First-principles data

At the SCAN level, Ni2AgSn (Amm2) (remark: doubtful: it includes the strain energy of another functional's geometry) shows a formation energy per atom of 0.09 eV atom⁻¹.
At the AM05 level, HfSiO4 (Cmmm) (+1.2% biaxial strain in the (010) plane) shows a theoretical direct band gap of 1.769 eV.
At the PET-OMat-S (machine-learned potential) level, Pt4Na2SeS5 (No. 8) (remark: without LO-TO splitting) shows an ω_max(Γ) of 340 cm-1.
At the WC level, rock-salt KCl (Fm-3m) shows a volume per atom of 30.7 A^3/atom. As measured, it has a volume of 31.08 Å³/atom (298 K, diffraction).
At the LAK level, Pd2Co (No. 12) (spin-restricted) (remark: doubtful: it includes the strain energy of another functional's geometry) shows a total energy with respect to the ferromagnetically initialised solution of 1358 meV per Co atom.
At the rVV10 level, Zn3Co4Mg (No. 123) shows a formation energy per atom of 0.06 eV atom⁻¹.
According to DFT-PBEsol, NbPbSrNaO6 (No. 216) has a theoretical direct band gap of 1.791 eV.
According to r2SCAN+rVV10, SiH4 (No. 15) has an onset energy of strong light absorption (abs. coeff. 10/μm) of 7.344 eV, a reflectance at 589 nm of 4.974 %, a refractive index at a wavelength of 589 nm of 1.574, an extinction coefficient κ (λ = 589 nm) of 0.000, a refractive index at a wavelength of 193 nm of 1.978 and an extinction coefficient κ (λ = 193 nm) of 0.000.
At the OFR2 level, Sc2Al3SiGe (P-1) (P-1 order with 100% unlike pairs) shows an average DOS within approximately ±0.4 eV of the Fermi level of 0.306 states/eV per atom.
According to optB88-vdW, GeSe2 (No. 205) (remark: doubtful: it includes the strain energy of another functional's geometry) has a formation energy per atom of -0.11 eV atom⁻¹. Measurements on GeSe2 (P21/c) find a formation enthalpy of -102 kJ/mol (by combustion calorimetry in fluorine).
According to HSE06+D3, Ge2H4O2SSe (No. 7) (at p = 3 GPa) has a first-shell H bond distance (max.) of 1.514 Å and a relative volume change of -13.14 %.
According to rev-vdW-DF2, SeO3 (No. 40) has a theoretical band gap of 1.67 eV.
According to r2SCAN+SOC, Pd2Pt5In (No. 139) has a theoretical band gap of 0.00 eV.
At the DFT-HSE06 level, UGeTe (No. 139) shows a formation energy per atom of -1.00 eV atom⁻¹.
According to DFT-r2SCAN, RuZrWN2 (R3m) has a formation energy per atom of -0.55 eV atom⁻¹.
According to r2SCAN+D3(BJ), Ga2ZnGeO6 (No. 187) has a volume per atom of 10.7 A^3/atom.
At the MS2 level, LaLuAu2O6 (R32) (remark: doubtful: it includes the strain energy of another functional's geometry) shows a formation energy per atom of -1.66 eV atom⁻¹.
At the DD-r2SCANH level, ZnPb2F6 (No. 139) shows an onset energy of strong light absorption (abs. coeff. 10/μm) of 8.357 eV, a reflectance at 589 nm of 6.276 %, a refractive index at a wavelength of 589 nm of 1.669, an extinction coefficient κ (λ = 589 nm) of 0.000, a refractive index at a wavelength of 193 nm of 1.872 and an extinction coefficient κ (λ = 193 nm) of 0.000.
According to DFT-PBEsol, Al2ScGeNO (No. 166) has a formation energy per atom of -1.40 eV atom⁻¹.
At the DFT (LDA) level, WS2 (P-6m2) shows a theoretical direct band gap of 1.879 eV. Experimentally, WS2 (P63/mmc) has a smallest direct gap of 1.97 eV (spectroscopic ellipsometry).
At the DFT-r2SCAN level, Sn3Pt2IrRu3Ti3 (No. 44) (remark: doubtful: the average over energy may be far from the value at the Fermi level itself, and can even change the other way) shows an average DOS within approximately ±0.4 eV of the Fermi level of 0.319 states/eV per atom.
At the DFT-PBEsol level, Nb2PbLi2O7 (No. 139) shows an effective mass of electrons of 0.43 m₀.
According to DFT-PBEsol, Hf7Si (No. 139) (remark: doubtful: two programs disagree under PBEsol) has an extinction coefficient κ (λ = 589 nm) of 3.493.
According to DFT-r2SCAN, InIr2B (No. 63) (-0.5% strain applied along the [010] axis) has a theoretical band gap of 0.00 eV.